[r2SCAN+rVV10] AgAsSe2 (P3m1): volume per atom = 26.6 Å3/atom [measured: AgAsSe2 (R-3m): volume = 22.54 Å³/atom (diffraction)]
[r2SCAN] Mg5Pt2 (Ibam, orthorhombic): volume per atom = 18.1 Å3/atom
[r2SCAN+U] Ag3NiF6 (P2_1/c, monoclinic): volume per atom = 13.4 Å3/atom
[r2SCAN+rVV10] Ag2MnP2S6 (C2/c, monoclinic): volume per atom = 20.6 Å3/atom
[r2SCAN+U] CaMg30TiO32 (P4/mmm, tetragonal): volume per atom = 9.5 Å3/atom
[r2SCAN] Mg2NiAu4 (I4/mmm): volume per atom = 17.3 Å3/atom
[r2SCAN] La2Mn2O3Se2 (I4/mmm): volume per atom = 18.0 Å3/atom
[r2SCAN] Fe2IrPd (P4/mmm): volume per atom = 13.6 Å3/atom
[r2SCAN] Na3Ce2ScS6 (C2/m, monoclinic): volume per atom = 23.4 Å3/atom
[r2SCAN] ScHfRhGa (P4mm): volume per atom = 17.8 Å3/atom
[r2SCAN] AgIn2GaSn (P4/nmm, tetragonal): volume per atom = 23.2 Å3/atom
[r2SCAN] Y2AlSn2 (P4/mbm, tetragonal): volume per atom = 25.2 Å3/atom
[r2SCAN] K2Pb(BO3)2 (R-3m): volume per atom = 13.2 Å3/atom
[r2SCAN+rVV10] Tl3SBr (C2/m, monoclinic): volume per atom = 31.4 Å3/atom
[r2SCAN] DyNiSn (P-62m, hexagonal): volume per atom = 19.6 Å3/atom [measured: DyNiSn (Pnma): volume = 20.26 Å³/atom (diffraction)]
[r2SCAN] V2Te2O9 (P2_1/c, monoclinic): volume per atom = 13.4 Å3/atom [measured: volume = 13.28 Å³/atom (diffraction)]
[r2SCAN] Y2Ag2Al (Immm, orthorhombic): volume per atom = 22.8 Å3/atom
[r2SCAN] VCrPt14 (P4/mmm, tetragonal): volume per atom = 15.0 Å3/atom
[r2SCAN+rVV10] Sr2Sb2O2Te3 (C2/m, monoclinic): volume per atom = 26.9 Å3/atom
[r2SCAN+rVV10] C13H15NOS2 (P2_1, monoclinic): volume per atom = 9.6 Å3/atom
[r2SCAN] Ti4NbRh5 (P4/mmm, tetragonal): volume per atom = 14.9 Å3/atom
[r2SCAN] CaLaPd2Pt6B2 (P6/mmm, hexagonal): volume per atom = 16.3 Å3/atom
[r2SCAN] Ba2Au3GaSn4 (P-4m2): volume per atom = 26.4 Å3/atom
[r2SCAN] SrPdGaSi2 (I-4m2, tetragonal): volume per atom = 18.7 Å3/atom